First-principles data

1. ordered SnS₀.₅Se₀.₅ (#115): SevenNet-0 (machine-learned potential) (remark: doubtful: it relaxed to a cell whose proportions differ from the given one's by over 8%) E_f -0.1 eV per atom
2. Al₂RuB₂ (#127): HSE06 E_f -0.4 eV per atom
3. Zn5SeTe4 (I-4): LDA E_f -0.4 eV per atom
4. Ta₂NiBr₁₂ (#2): PBEsol+SOC magnetic moment per atom 0.1 μB per atom
5. MnSb₄Se₇ (#12), 120° magnetic spiral: PBEsol magnetic moment per atom 0.0 μB per atom
6. ordered Ga₀.₇₅Al₀.₂₅P₀.₂₅Sb₀.₇₅ (#160): MS-B86bl density of electronic states g(E) within roughly 0.2 eV on either side of the Fermi level 0.035 states/eV per atom
7. ordered Hf₀.₅Ti₀.₅ZrO (#8): MACE-MPA-0 (machine-learned potential) polycrystalline transverse sound velocity 3.032 km s⁻¹, Debye temperature from elastic constants 409.5 K
8. MnTeS₂ (#166), under biaxial strain of +2% in the (0001) plane, other dimensions fixed: LDA strain-induced change in total energy 9.430 meV/atom, mean in-plane normal stress in the tension-positive convention 3.753 GPa
9. C7H8Se (P21): SCAN+rVV10 volume 10 Å³/atom
10. In₂Sb₇ (#162): rSCAN (remark: doubtful: it includes the strain energy of another functional's geometry) E_f 0.3 eV per atom
11. Ga₃NiCo₂ (#123): r2SCAN volume 12 Å³/atom
12. RbLiHgTe2 (I-4m2): PET-MAD-S 1.6 (machine-learned potential) C44 6.33 GPa, νH 0.306, polycrystalline longitudinal elastic wave velocity vl 2.300 km s⁻¹, polycrystalline transverse sound velocity 1.215 km s⁻¹, Debye temperature from elastic constants 126.7 K
13. SnSc4Te7 (P-3m1): vdW-DF2 hole eff. mass (directional harmonic avg.) 0.509 mₑ
14. Bi₄Zr₅ (#193): PET-MAD-S 1.6 (machine-learned potential) shear modulus (VRH average) 39.59 GPa, Young's modulus (Voigt–Reuss–Hill average) 104.1 GPa, C11 153.2 GPa, C12 71.76 GPa, C13 57.77 GPa, C33 160.4 GPa
15. PdIrSr (#74), keeping the SrIrNi lattice: r2SCAN bulk modulus B 187 GPa
16. CBrN (#129): DSH calculated E_gap 8.9 eV
17. HgLiFrTe₂ (#119): WC average electron effective mass 0.09 mₑ
18. Ga₂AuAg₇Sb (#8): HSE06 (remark: doubtful: it includes the strain energy of another functional's geometry) E_f 0.0 eV per atom
19. W₂N (#136), keeping the Ti₂N lattice: HSE06 density of electronic states g(E) within roughly 0.2 eV on either side of the Fermi level 0.379 states/eV per atom
20. InRu₄Sc₅ (#123): HSE06 calculated E_gap 0.0 eV
21. InGa5Te3Se3 (Cm), at 0.5 GPa: HSE06+D3(BJ) calculated smallest valence-to-conduction band gap at the same k-point 1.626 eV
22. alpha-TeVO₄, +1% isotropic strain within the (100) plane: r2SCAN maximum spin magnetic moment on a single atom 1.039 μ_B, strain-induced change in total energy 1.283 meV/atom, mean in-plane normal stress in the tension-positive convention 1.919 GPa
23. PbMn₂YSi (#107): PBEsol (remark: not the ground state) volume 18 Å³/atom
24. ordered LiAlSe₀.₅Te₁.₅ (#5): r2SCAN mean bond length between the Li site and its 4 nearest neighbours 2.724 angstrom
25. ordered In₀.₅Al₀.₅P₀.₂₅As₀.₇₅ (#65), at 2 gigapascals: LDA calculated E_gap 0.0 eV
26. ordered Sn₁.₅Si₂.₅GeC₃ (#156): HSE06 (remark: doubtful: it includes the strain energy of another functional's geometry) E_f 0.4 eV per atom
27. Sr2Mn3Bi2O2 (I4/mmm), spins alternating (100) planes: SOGGA11 (remark: doubtful: it includes the strain energy of another functional's geometry) energy relative to the FM-initialized state -268.8 meV per Mn atom
28. C₂₀H₁₇N₃O₃ (#1), at 0.5 gigapascals: mTASK (remark: doubtful) average electron effective mass 7.57 mₑ
29. Pt₂SnHfS₈ (#10): rev-vdW-DF2 (remark: doubtful) hole eff. mass (directional harmonic avg.) 1.189 mₑ
30. pyrochlore Lu2V2O7 (Fd-3m), at 2 GPa: vdW-DF2 density of electronic states g(E) within roughly 0.4 eV on either side of the Fermi level 0.397 states/eV per atom, spin polarisation near the Fermi level 93.28 %, maximum spin magnetic moment on a single atom 0.964 μ_B [expt.: Lu2V2O7 (Fd-3m) at ambient pressure: ordered moment = 0.95 μB (powder, for V, 5 K, SQUID saturation moment per V)]
31. WCu8 (I4/mmm): PBEsol bulk modulus B 181 GPa
32. Al₂Ga₄As₃P₃ (#156): B3LYP calculated smallest valence-to-conduction band gap at the same k-point 2.372 eV